DFT results

With optB88-vdW, we obtain for an orthorhombic Co3Ni(100) slab (Pmmn, orthorhombic) (thickness t = 11.9 Å) a magnetic moment of 1.40 μB/atom.
With PBEsol, we obtain for monoclinic CrZn4Ir4 (Cm, monoclinic) a magnetic moment of 0.12 μB/atom.
With r2SCAN, we obtain for NbMoTi2O8 (C222) a magnetic moment of 0.25 μB/atom.
Calculations on a monoclinic ScInCrF6(100) slab (C2, monoclinic) (thickness t = 5.8 Å) with HSE06 yield a magnetic moment of 0.44 μB/atom.
Calculations on the (001) surface of Cu4MnSe4 (I-42m) (22.2 Å film) with optPBE-vdW yield a magnetic moment of 0.33 μB/atom.
Calculations on a (110) thin film of VCoAs (thickness ≈ 8 Å, indices referred to the ordered cell) with PBEsol yield a magnetic moment of 0.00 μB/atom.
Calculations on hcp elemental erbium with HSE06 yield a magnetic moment of 3.76 μB/atom. In experiments on it, the saturation moment per atom is 9 μB.
With HSE06, we obtain for a (0001) thin film of TaRh3 (thickness ≈ 11 Å, Co substituted for the outermost Rh) a magnetic moment of 0.39 μB/atom.
Calculations on a freestanding sheet of monoclinic PbMn2Br6 (C2/m, monoclinic) (2-layer-thick film) with HISS yield a magnetic moment of 1.11 μB/atom.
Calculations on a tetragonal CrTaC2(110) slab (P4/mmm, tetragonal) (thickness t = 6.5 Å) with HISS (remark: doubtful) yield a magnetic moment of 0.65 μB/atom.
Calculations on a rhombohedral AgMnSe2(11-20) slab (R3m, rhombohedral) (thickness t = 5.5 Å) with PBEsol (remark: not the ground state) yield a magnetic moment of 1.00 μB/atom.
With optPBE-vdW, we obtain for a (100) thin film of Fe10Si (thickness ≈ 10 Å, Ni substituted for the outermost Fe) a magnetic moment of 1.95 μB/atom.
With LDA, we obtain for orthorhombic MnCoGe a magnetic moment of 1.27 μB/atom. In the lab, it shows a saturation moment per atom of 1.287 μB (orthorhombic TiNiSi-type, literature measurement).
With r²SCAN+rVV10, we obtain for a monoclinic LiAg3Ru2O6(010) slab (C2/m, monoclinic) (thickness t = 8.9 Å) a magnetic moment of 0.22 μB/atom.
Calculations on tetragonal HoCo2Si2 (I4/mmm, tetragonal) with r2SCAN yield a magnetic moment of 0.81 μB/atom.
With GAM, we obtain for the (110) surface of Ti4VPd3 (P4/mmm) (10.2 Å film) (remark: doubtful) a magnetic moment of 0.35 μB/atom.